Computed values

Zn15BO16 (space group Cm) by r2SCANh => calculated band gap 0.00 eV
Au₂Ga₂Sn (space group P6₃/mmc) by r²SCAN => density ρ 10.62 g/cm^3, decomposition energy ΔEd (compound minus competing phases) -10 meV per atom, atomization energy per atom 3.35 eV atom⁻¹, total DOS at the Fermi energy 0.31 per eV per atom
dibarium trisilicate (space group P2₁), neutral Si vacancy, Si-rich by r²SCAN => energy of formation 12.15 eV
Ruddlesden-Popper Sr₃Fe₂O₆(001) surface by the study of adsorption in HSE06 (starting from r2SCAN's structures) => energy of adsorption of H₂O from the Heyd–Scuseria–Ernzerhof (HSE06) functional -0.71 eV, energy of adsorption of NH₃ from the Heyd–Scuseria–Ernzerhof (HSE06) functional -0.51 eV, adsorption energy of H₂O relative to that of NH₃ at the HSE06 level -0.20 eV
gamma-dicalcium silicate (space group Pnma) by r2SCAN+U ΔSCF, scaled to measurement => predicted lowest 4f → 5d excitation energy of Eu²⁺ 1.87 eV
Sr2MnGaO5 (space group Ima2) by r²SCAN => average volume per atom 13.3 Å³ per atom; vs experiment: volume = 13.32 Å³/atom (diffraction)
Fe₁₃Ga₃(100) surface (space group Pm3̄m) by r²SCAN => molecular N₂ adsorption energy (DFT, r2SCAN) -0.88 eV
tribarium silicate(112) surface (space group I4/mcm) by r2SCAN+rVV10 => surface energy per unit area 0.96 J/m2